orthorhombic tridymite (silicon dioxide) [C222$_1$], (110)-oriented surface, 4.4 Å thick film by PBEsol+D3 => calculated band gap 5.79 eV [measured: bulk SiO2 (amorphous): band gap 8.9 eV (approximate)]
SnMoSi [P3$_2$12], (0001)-oriented surface, 4.7 Å thick film by HSE03 => calculated band gap 0.00 eV
PtLaGe [I4$_1$md], (110)-oriented surface, 7.5 Å thick film by PBE => calculated band gap 0.00 eV [measured: bulk PtLaGe (I41md): band gap 0 eV (a metal, no gap)]
rock-salt strontium selenide [Fm$\bar{3}$m] by PBE0@PBE => calculated band gap 3.78 eV [measured: optical gap 3.73 eV (NaCl type, 300 K, absorption edge)]
Hf$_2$N$_2$O [C2/m] by PBE0+D3(BJ) => calculated band gap 3.82 eV
ZnHgSeTe [R3m], (11-20) surface, 6.4 Å film by HSE06 => calculated band gap 1.94 eV
TiZrS$_4$ [P2$_1$/m], (010)-oriented surface, 7.3 Å thick film by PBE => calculated band gap 0.97 eV
MgLi$_5$ [P$\bar{6}$2m], (10$\bar{1}$0)-oriented surface, 9.1 Å thick film by PBE => calculated band gap 0.00 eV